Computed values

Task: estimate the DFT (PBE) result for ordered Ge1.5Si1.5N4 [C2, no. 5] (-1.2% biaxial strain in the (010) plane).
Answer: maximum distance from Ge to its first-shell neighbors 1.874 Å and out-of-plane strain ε_⊥ for the (010) orientation 1.268 %

Q: What does DFT-LDA give for NbWTiVO8 [Cm, no. 8]?
A: The formation energy per atom is -2.74 eV per atom.

Task: estimate the PET-OMAD-S (machine-learned potential) result for the Pt-Au compound Pt7Au [Fm-3m, no. 225].
Answer: minimum optical phonon frequency ω_min at the Γ point (imaginary modes negative) 87.05 cm^-1

Q: What does HSE06 hybrid DFT give for the lanthanum yttrium scandium oxide LaYSc2O6 [Cm, no. 8]?
A: The computed bandgap is 4.77 eV.

Task: estimate the MACE-MPA-0+D3(BJ) (machine-learned potential) result for zinc dichloride [R-3m, no. 166].
Answer: average volume per atom 21.3 Å³ per atom
When ZnCl2 (P21/c) is measured, the volume is 25.33 Å³/atom (diffraction).

Q: What does GFN1-xTB (tight binding) give for Ge2Si5 [Cm, no. 8] (at 3 GPa)?
A: The computed smallest valence-to-conduction band gap at the same k-point is 0.620 eV.

Task: estimate the HSE06@PBE result for tetragonal thallium indium ditelluride [I4/mcm, no. 140].
Answer: computed smallest valence-to-conduction band gap at the same k-point 1.100 eV

Q: What does MACE-MPA-0 (machine-learned potential) give for NbZrWN3 [I4mm]?
A: The Voigt–Reuss–Hill shear modulus is 106.5 GPa, the Young's modulus (Voigt–Reuss–Hill average) is 289.0 GPa, the stiffness matrix element C11 is 513.6 GPa, the stiffness matrix element C12 is 324.2 GPa, the stiffness matrix element C13 is 224.9 GPa and the stiffness matrix element C33 is 466.4 GPa.

Task: estimate the DFT (PBE) result for the tungsten molybdenum silicide W2MoSi6 [C222, no. 21] (+2% biaxial strain in the (001) plane).
Answer: minimum optical phonon frequency ω_min at the Γ point (imaginary modes negative) 145.3 cm^-1

Task: estimate the DFT (PBE) result for Al4AsPSb2 [Pm, no. 6] (at 4.5 GPa).
Answer: average volume per atom 24.2 Å³ per atom

Q: What does PBE+D3(BJ) give for the tungsten vanadium sulfide WVS4 [P-6m2, no. 187] (+1% uniaxial strain along [1-100])?
A: The average volume per atom is 17.0 Å³ per atom.

Task: estimate the r2SCAN meta-GGA result for the cesium potassium chromium fluoride Cs2KCr2F9 [P6_3/mmc, no. 194].
Answer: highest spin magnetic moment among all atomic sites 2.840 μ_B

Task: estimate the PET-OMat-S (machine-learned potential) result for KPb2SbF2 [P-6m2, no. 187] (at 2 GPa).
Answer: average volume per atom 25.1 Å³ per atom

Q: What does rVV10 give for ScGe2SbSe5 [P3m1, no. 156]?
A: The theoretical density is 5.188 g/cm3, the avg. NN distance r_NN is 2.775 Å, the unit cell dimension a is 4.022 Å, the unit-cell parameter c is 16.15 Å and the average first-shell bond length around the Se site is 2.833 Å.

Q: What does PET-OMat-S (machine-learned potential) give for W3Ge2Si4 [Cm, no. 8] (+2.25% biaxial strain in the (001) plane, other dimensions held)?
A: The E_strained − E_unstrained is 20.28 meV/atom and the average in-plane stress (tensile positive) is 9.589 GPa.

Task: estimate the PBE+D3(BJ) result for WVS2Se2 [P3m1] (+2% biaxial strain in the (0001) plane, other dimensions held).
Answer: computed bandgap 0.00 eV